With PET-OMAD-S (machine-learned potential), we obtain for ZrSiC2 in No. 156 an elastic constant C11 of 280.8 GPa, an elastic constant C12 of 93.74 GPa, an elastic constant C13 of 90.50 GPa, an elastic constant C33 of 352.5 GPa and an elastic constant C44 of -62.35 GPa.

Calculations on Ba3LaAs2 in No. 71 with GGA-PBE yield a cell volume per atom of 35.9 Å3/atom.

With r2SCAN+rVV10, we obtain for Al2AsSb in No. 160 ((11-20)-plane biaxial strain: +1%) a ΔE vs. the undeformed cell of 2.140 meV per atom and an average in-plane stress (tensile positive) of 1.347 GPa.

With DFT-LDA, we obtain for sulfur diiodide (SI2) in No. 136 an average electron effective mass of 0.35 mₑ.

Calculations on CdTeMoO6 in No. 113 ((001)-plane biaxial strain: -3%) with rev-vdW-DF2 yield a ΔE vs. the undeformed cell of 15.38 meV per atom and an average in-plane stress (tensile positive) of -5.821 GPa.

With GGA-PBEsol, we obtain for Li8SiO6 in P63cm (+3% shear strain between [11-20] and [1-100]) a ΔE vs. the undeformed cell of 1.362 meV per atom and a tangential stress of 1.656 GPa.

With revTPSS, we obtain for Ge3Si7 in No. 44 (remark: doubtful: it includes the strain energy of another functional's geometry) an E_f of 0.02 eV/atom.

Calculations on Sc4InN5 in No. 12 (+0.8% [001] uniaxial strain) with GGA-PBEsol yield a distance from In to its farthest first-shell neighbor of 2.319 Å and an average Poisson strain of -0.155 %.

Calculations on NaAgCl2 in No. 164 with DFT-LDA yield a cell volume per atom of 20.1 Å3/atom.

Calculations on TiW in No. 221 ((001)-plane biaxial strain: -0.5%) with PET-OMAD-S (machine-learned potential) yield a minimum optical phonon frequency ω_min at the Γ point (imaginary modes negative) of 262.2 cm^-1.

Calculations on MgCdSe2 in No. 160 ((10-10)-plane biaxial strain: +0.5%) with GGA-PBE (remark: doubtful) yield a mean electronic dielectric constant ε∞ of 5.930 and an isotropically averaged refractive index n(λ → ∞) of 2.435.

Calculations on SiPN3 in No. 38 with PBE0@PBE yield a calculated band gap of 3.36 eV.

Calculations on GeSi2N4 in No. 6 ((001)-plane biaxial strain: +1%) with GGA-PBE yield a distance from Si to its farthest first-shell neighbor of 1.786 Å and a (001) out-of-plane strain of -0.716 %.

Calculations on LaYAlGaO6 in R3 with PBE0@PBE yield a calculated band gap of 6.97 eV.

With r2SCAN meta-GGA, we obtain for LiBiV4O12 in P-1 (at 10 GPa) a unit-cell parameter a of 4.892 Å, a lattice parameter b of 6.567 Å, a length of lattice vector c of 6.971 Å, a calculated density of 5.226 g/cm3, an average nearest-neighbor distance of 1.761 Å and a shortest bond length from Li to its first coordination sphere of 2.078 Å.

With PBE+D3(BJ), we obtain for InGaS2 in P63mc a reciprocal of the direction-averaged inverse hole effective mass of 0.312 mₑ, a G_VRH of 18.35 GPa, an E_VRH of 46.05 GPa, an elastic constant C11 of 87.63 GPa and an elastic constant C12 of 25.83 GPa.

Calculations on α-Bi2SeO5 in No. 39 ((100) plane strained biaxially by -4.5%, remaining dimensions unchanged) with rev-vdW-DF2 yield an average electron effective mass of 0.74 mₑ.

With GGA-PBE, we obtain for SnSiGe2O8 in P-1 (+1% biaxial strain in the (001) plane) a reciprocal of the direction-averaged inverse hole effective mass of 1.437 mₑ, a ΔE vs. the undeformed cell of 2.072 meV per atom and an average in-plane stress (tensile positive) of 3.523 GPa.

Calculations on Ga2AlN3 in No. 186 (under +3.38% shear between [0001] and [11-20]) with PET-MAD-S 1.6 (machine-learned potential) yield a ΔE vs. the undeformed cell of 3.982 meV per atom and a tangential stress of 3.393 GPa.

Measurements on unstrained MgCr2O4 (I41/amd) find an ordered moment of 2.08 μB (for Cr, neutron diffraction). Calculations on magnesium chromite (MgCr2O4) in No. 141 ((001)-plane biaxial strain: +2%) with r2SCAN meta-GGA yield a reciprocal of the direction-averaged inverse hole effective mass of 2.207 mₑ, a maximum spin magnetic moment on a single atom of 2.839 μ_B, a ΔE vs. the undeformed cell of 5.701 meV per atom and an average in-plane stress (tensile positive) of 4.429 GPa.

With PBE+U, we obtain for NaV4O10 in No. 12 a calculated Eg sampled on the k-grid (possibly larger than the full-zone gap, set to 0 when less than 0.1 eV) of 0.00 eV.

Calculations on Sr2TiSnO6 in No. 87 with PBE0 yield a calculated band gap of 5.22 eV.

With GGA-PBEsol, we obtain for YSc6N7 in No. 12 a unit-cell parameter a of 13.97 Å, a lattice parameter b of 3.204 Å, a length of lattice vector c of 7.854 Å, a calculated density of 4.653 g/cm3, an average nearest-neighbor distance of 2.220 Å and a ∠(a, c) of the conventional cell of 112.0 °.

Calculations on LuTiSi2O7 in C2/c with r2SCAN meta-GGA (remark: doubtful) yield an average electron effective mass of 5.51 mₑ.

Calculations on Ga5AlSb6 in No. 8 with PBE+D3 yield a cell volume per atom of 29.9 Å3/atom.

Calculations on NiAgCu2 in No. 25 with PET-OMat-S (machine-learned potential) yield a cell volume per atom of 13.1 Å3/atom.

Experimentally, unstrained Si (diamond cubic, Fd-3m) has a highest zone-centre phonon of 520.4 cm⁻¹ (Raman spectroscopy). With GGA-PBE, we obtain for silicon-III ((001)-plane biaxial strain: -1.5%) (remark: without LO-TO splitting) a highest optical phonon frequency at Γ of 461 cm^-1.

Calculations on Mg2SnSiN4 in No. 5 ((001)-plane biaxial strain: +3.6%) with GGA-PBE yield an average electron effective mass of 0.23 mₑ.

When In2O3 (R-3c) is measured, the band gap is 3.0 eV (corundum type, approximate). With GGA-PBEsol, we obtain for corundum-type indium oxide in No. 167 a calculated band gap of 1.17 eV.

With GGA-PBE, we obtain for Sr2HfRuO6 in No. 124 ((001)-plane biaxial strain: -1.2%) a (001) out-of-plane strain of 0.710 %.

With rVV10, we obtain for TlSbSTe in No. 25 a calculated density of 6.800 g/cm3, an average nearest-neighbor distance of 2.996 Å, a unit-cell parameter a of 4.338 Å, a lattice parameter b of 6.158 Å, a length of lattice vector c of 13.32 Å and a mean radius of the first coordination shell around the thallium site of 3.043 Å.

With rev-vdW-DF2, we obtain for scacchite (MnCl2) in R-3m (remark: not the ground state) a cell volume per atom of 22.4 Å3/atom.